Compound & Space group & Case & Method & Remark & Result & experiment \\
\hline
Co2Sc3Zr2 & C2/m & at 4 GPa & r²SCAN & - & length of lattice vector a 10.89 Å; length of lattice vector b 3.216 Å; unit cell dimension c 8.202 Å; mass per unit volume 5.524 g/cm^3; average distance from each atom to its closest neighbor 2.531 Å; minimum distance from Co to its nearest neighbors 2.474 Å & - \\
Cl6Cs2InLi & Fm-3m & - & DD-RSH-CAM & - & calculated band gap 5.96 eV & - \\
CuMnO2 & P-1 & +2% uniaxial strain along [100] & HSE & - & calculated band gap 1.99 eV & - \\
Fe9O10 & P-1 & - & r²SCAN & not the ground state & DOS within ~0.4 eV of EF 0.307 states/eV per atom; spin polarization near the Fermi level -99.95 %; maximum local spin moment 3.752 Bohr magnetons & - \\
Al3AsInSb3 & P3m1 & - & PET-OMat-S (machine-learned potential) & - & average volume per atom 30.1 Å3/atom & - \\
Co2Fe3MnNi2 & Amm2 & at 5 GPa & r²SCAN & - & calculated band gap 0.00 eV & - \\
Ba3Mn2FeO9 & P3m1 & +1.5% biaxial strain in the (0001) plane & r²SCAN & - & length of lattice vector a 5.647 Å; unit cell dimension c 6.814 Å; mass per unit volume 6.369 g/cm^3; average distance from each atom to its closest neighbor 2.050 Å; minimum distance from Fe to its nearest neighbors 1.897 Å; longest center-to-vertex distance in the Fe coordination polyhedron 2.177 Å & - \\
Cs3KO8 & C2 & - & GGA-PBEsol & - & mass per unit volume 3.878 g/cm^3; average distance from each atom to its closest neighbor 1.821 Å; length of lattice vector a 15.13 Å; length of lattice vector b 4.575 Å; unit cell dimension c 7.150 Å; lattice angle β of the conventional cell 101.7 degrees & - \\
Ag4F2Se & I4/mmm & - & GGA-PBEsol & - & formation energy -0.42 eV/atom & - \\
BiLi4Mn3O8 & R-3m & - & PBE+U & - & formation energy -1.95 eV/atom & - \\
BaF6Os & R-3 & - & SevenNet-l3i5 (machine-learned potential) & - & G_VRH 17.10 GPa; isotropic Young's modulus in the Voigt–Reuss–Hill (VRH) scheme 43.58 GPa; elastic stiffness coefficient c11 52.56 GPa; elastic stiffness coefficient c12 18.07 GPa; elastic stiffness coefficient c13 17.44 GPa; elastic stiffness coefficient c33 83.80 GPa & - \\
CO2-III & Cmce & at 6 GPa & r2SCAN+D3(BJ) & - & average volume per atom 10.7 Å3/atom & CO2 (Pa-3) at ambient pressure: volume = 14.82 Å³/atom (150 K, diffraction) \\